First-principles data

When Ca2MnS3 (C2/m) (at 2 GPa) is calculated with HSE06, the calculated band gap is 2.7 eV.
We ran HSE06 on AlAu2BSe4 (I-4) and found that its volume is 21 Å³/atom.
When Ga4Sb3N (Pm-3m) is calculated with PET-OMat-S (machine-learned potential), the volume is 22 Å³/atom.
When tungsten titanium molybdenum carbide (WTi2Mo2C5) (R3m) ((0001) in-plane biaxial strain of -2.4%) is calculated with PET-OMat-S (machine-learned potential), the volume is 10 Å³/atom.
When perovskite BiSrO3 (+2.25% [100]/[010] shear strain) is calculated with HSE06, the calculated band gap is 1.4 eV.
When intermetallic HfZn3Ga3 (R-3m) is calculated with PET-MAD-S 1.6 (machine-learned potential), the volume is 18 Å³/atom.
When calcium nickel bromide (CaNiBr6) (R-3) is calculated with PBEsol, the volume is 26 Å³/atom.
When La2AgAs2O (C2/m) is calculated with PBEsol, the volume is 22 Å³/atom.
When potassium indium bromide (K3In2Br5) (I4/mmm) is calculated with TPSS (remark: doubtful: it includes the strain energy of another functional's geometry), the formation energy is -1.4 eV/atom.
When cadmium tin selenide (Cd3SnSe4) (I-42m) is calculated with PBE0-1/3, the calculated band gap is 2.6 eV.
We ran r2SCAN on intermetallic Ti2Pd5Cu (I4/mmm) and found that its volume is 15 Å³/atom.
We ran HSE06 on Zr2IrCo (R-3m) and found that its density of states within about 0.4 eV of the Fermi level is 0.348 states/eV per atom and its largest spin moment on one atom is 1.889 μB.
We ran HSE06+D3(BJ) on C10H24Cu2N4O8 (P-1) (remark: not the ground state) and found that its volume is 8 Å³/atom. Measurements on it find a volume of 8.57 Å³/atom (123 K, diffraction).
We ran LDA on C27H20OS2 (P-1) and found that its calculated smallest direct gap is 1.764 eV.
When intermetallic TaPt6Pb (Amm2) ((100) in-plane biaxial strain of -1%) is calculated with r2SCAN, the volume is 16 Å³/atom.
We ran HSE06 on cobalt nickel nitride (Co4Ni4N) (I4/mmm) (uniaxial [001] strain of +2.4%) (remark: doubtful) and found that its volume is 11 Å³/atom.
When intermetallic RhPdNi2Sn2 (P4mm) is calculated with r2SCAN, the density of states within about 0.2 eV of the Fermi level is 0.452 states/eV per atom.
When intermetallic TiTcPdAl (F-43m) is calculated with MS2, the density of states within about 0.2 eV of the Fermi level is 0.086 states/eV per atom.
When Al3B3N3P2As (P1) is calculated with PET-OMat-S (machine-learned potential), the formation energy is -0.4 eV/atom.
We ran vdW-DF2 on barium tungsten molybdenum oxide (Ba2WMoO6) (Fm-3m) (at 10 GPa) and found that its density of states within about 0.2 eV of the Fermi level is 0.396 states/eV per atom.
We ran vdW-DF-C09 on tantalum rhenium sulfide (Ta2ReS6) (Cm) and found that its volume is 18 Å³/atom.
When yttrium scandium silicide (YScSi) (I4/mmm) is calculated with PBEsol, the volume is 22 Å³/atom.
When Sr2Ta2O7 (Cmc21) (+3% biaxial strain in the (001) plane) is calculated with r2SCAN, the energy relative to the unstrained cell is 21.27 meV/atom and the mean in-plane stress, positive in tension is 8.069 GPa.
When hafnium titanium selenide (HfTi3Se8) (C2/m) (at 1.5 GPa) is calculated with GFN1-xTB (tight binding) (remark: doubtful: it relaxed to a cell whose proportions differ from the given one's by over 8%), the volume is 20 Å³/atom.
When lead mercury oxide (Pb4HgO5) (I4/m) is calculated with SevenNet-0 (machine-learned potential) (remark: without LO-TO splitting), the highest zone-center phonon is 364 cm-1.
When cubic VN (at 16 GPa) is calculated with r2SCAN-L, the volume is 8 Å³/atom. Measurements on VN (Fm-3m) at ambient pressure find a volume of 8.77 Å³/atom (diffraction).
When silver zinc telluride (AgZnTe2) (I-42d) is calculated with PBEsol, the density of states within about 0.2 eV of the Fermi level is 0.625 states/eV per atom.
We ran PBEsol on intermetallic Pt3Ni5 (I-4m2) and found that its volume is 12 Å³/atom.
When CHN5O3 (Cc) (-1.6% uniaxial strain along [001]) is calculated with r2SCAN+rVV10, the volume is 11 Å³/atom. Experimentally, unstrained CHN5O3 (Cc) has a volume of 11.22 Å³/atom (173 K, diffraction).
When Sr4Zr3O10 (I4/mmm) (+1% uniaxial strain along [110]) is calculated with r2SCAN, the mean transverse strain is -0.276 %.
We ran SevenNet-l3i5 (machine-learned potential) on lanthanum manganese zinc silicide (La2Mn3ZnSi4) (P-4m2) and found that its volume is 18 Å³/atom.
We ran HSE06 on cobalt chromium rhodium selenide (CoCrRhSe4) (Cm) (ferromagnetic alignment) and found that its calculated band gap is 0.0 eV.